indium copper manganese sulfide In2CuMnS4 in Fmm2, #42 / MACE-MPA-0 (machine-learned potential) / cell volume per atom: 23.1 A^3/atom
CsCl-type RuTi, -1.5% [111] uniaxial strain / DFT (PBEsol) / calculated band gap: 0.00 eV; vs measured: unstrained RuTi (B2, Pm-3m): band gap 0 eV (a metal, no gap)
Co4AgNiAl2 in Cmmm / DFT (PBEsol) / cell volume per atom: 11.8 A^3/atom
calcium manganese bismuth oxide Ca2MnBiO6 in C2/m, #12, -0.8% [010] uniaxial strain / MACE-MPA-0 (machine-learned potential) / cell volume per atom: 13.0 A^3/atom
intermetallic Fe4PtNi in Cmmm, #65, biaxial ε∥ = +1.6%, (001) plane / WC / net magnetization: 1.81 μ_B/atom
Mo3CAs in Cmcm, +1.5% biaxial strain in the (001) plane, other dimensions held / r2SCAN meta-GGA / mean nearest-neighbor separation: 2.206 Å / shortest center-to-vertex distance in the Mo coordination polyhedron: 2.062 Å / longest Mo–neighbour distance in the first coordination sphere: 2.140 Å
intermetallic RuRhAl4 in Cmmm, #65 / PET-OMat-S (machine-learned potential) / E_f: -0.69 eV per atom
ordered GeS0.25Se0.75 in Pm, #6, uniaxially strained by +2% along [010], zero transverse strain / DFT-LDA (remark: doubtful: it relaxed to a cell whose proportions differ from the given one's by over 8%) / CBM effective mass: 0.20 m_0
CeBr3 in P63/m / MACE-MPA-0 (machine-learned potential) / cell volume per atom: 31.6 A^3/atom
C6H11NO5 in P1, #1 / PBE0 / calculated band gap: 7.39 eV
KCsH2Cl4 in I422, #97 / DFT (PBEsol) (remark: doubtful) / hole effective mass (harmonic mean over directions): 1.299 m_0
intermetallic TiCoNi4Al8 in P2/m, #10 / MACE-MPA-0 (machine-learned potential) / E_f: -0.53 eV per atom
tantalum tungsten molybdenum nitride Ta2WMoN4 in P3m1, #156 / PET-OMAD-S (machine-learned potential) / elastic constant C44: 236.9 GPa / isotropic Poisson ratio (VRH): 0.230 / vL (polycrystal): 6.714 km/s / transverse wave speed cT in a polycrystalline solid: 3.977 km/s / ΘD (elastic): 603.2 K
calcium magnesium copper antimonide CaMgCu2Sb2 in P-3m1, #164 / DFT-LDA / cell volume per atom: 19.7 A^3/atom
thallium manganese tin telluride Tl2MnSnTe4 in I-42m, #121, biaxial ε∥ = +1%, (001) plane / DFT (PBEsol) / cell volume per atom: 30.5 A^3/atom; vs measured: unstrained Tl2MnSnTe4 (I-42m): volume 31.72 Å³/atom (175 K, diffraction)
scandium cobalt tin germanide Sc2Co4SnGe in P4/nmm, #129, keeping the Sc2Ir4SnGe lattice / HISS / density of states N(E) averaged over approximately EF ± 0.4 eV: 0.253 states/eV per atom
B-Ta2O5 in C2/c, +0.5% biaxial strain in the (001) plane / evGW0@r2SCAN / calculated band gap: 4.88 eV; vs measured: unstrained Ta2O5 (phase not stated): band gap 3.9 eV
ordered Ta3W0.5Mo0.5 in I4/mmm, #139, biaxial ε∥ = -0.5%, (110) plane / EAM (force field) / cell volume per atom: 17.3 A^3/atom
intermetallic IrMo4Al5 in P4/mmm, #123 / DFT (PBEsol) / density of states N(E) averaged over approximately EF ± 0.2 eV: 0.614 states/eV per atom / elastic constant C11: 364.6 GPa / elastic constant C12: 93.37 GPa / elastic constant C13: 140.0 GPa / elastic constant C33: 270.9 GPa / elastic constant C44: 90.93 GPa
Zn3Mg3S5Se in P1, #1, +2.4% [100] uniaxial strain / PET-OMAD-S (machine-learned potential) / ΔE vs. the undeformed cell: 2.296 meV atom⁻¹ / uniaxial stress (tension positive): 1.476 GPa
intermetallic AgAu7CuSn2 in Cm, #8, -0.75% [100] uniaxial strain / r2SCAN meta-GGA / cell volume per atom: 18.7 A^3/atom
Al2In3Sb3P2 in C2/m, #12 / MGGAC (remark: doubtful) / density of states N(E) averaged over approximately EF ± 0.2 eV: 0.272 states/eV per atom
Al5In3As3Sb5 in R3m, #160 / HSE06 hybrid DFT (remark: doubtful: it includes the strain energy of another functional's geometry) / E_f: -0.31 eV per atom
intermetallic Pd4Ag3Al in I4/mmm, #139 / PBEsol+DMFT / calculated band gap: 0.00 eV
Zr3SiN in Cmcm, #63 / PET-OMat-S (machine-learned potential) / lowest optical phonon frequency at Γ (imaginary shown as negative): 116.8 cm-1
tantalum phosphide Ta2P3 in C2/m, #12 / PET-OMat-S (machine-learned potential) / cell volume per atom: 17.7 A^3/atom
V3NbCo2 in P4/mmm / LDA+SOC / net magnetization: 0.24 μ_B/atom
intermetallic VPd3 in Fmmm, #69, biaxial ε∥ = -1%, (001) plane / DFT (PBEsol) / net magnetization: 0.00 μ_B/atom
scandium aluminum gallium oxide Sc6AlGaO2 in Fmmm, #69, -1.5% [010] uniaxial strain / HSE06 hybrid DFT / density of states N(E) averaged over approximately EF ± 0.2 eV: 0.401 states/eV per atom / ΔE vs. the undeformed cell: 2.378 meV atom⁻¹ / uniaxial stress (tension positive): -3.092 GPa
iron palladium selenide FePdSe4 in R-3, #148 / PET-OMat-S (machine-learned potential) / G_VRH: 46.35 GPa / E_Hill: 119.9 GPa / frequency of the highest optical mode at Γ in the computed cell: 256.7 cm-1 / ΔE vs. P21/c order: 12.27 meV atom⁻¹ / isotropic Poisson ratio (VRH): 0.293 / vL (polycrystal): 4.676 km/s
MgSn2O3 in C2/m, -1% biaxial strain in the (001) plane / rev-vdW-DF2 / cell volume per atom: 17.0 A^3/atom
Te3MoO12 in Pmmm, on the lattice of W3MoO12 / rSCAN / density of states N(E) averaged over approximately EF ± 0.4 eV: 0.272 states/eV per atom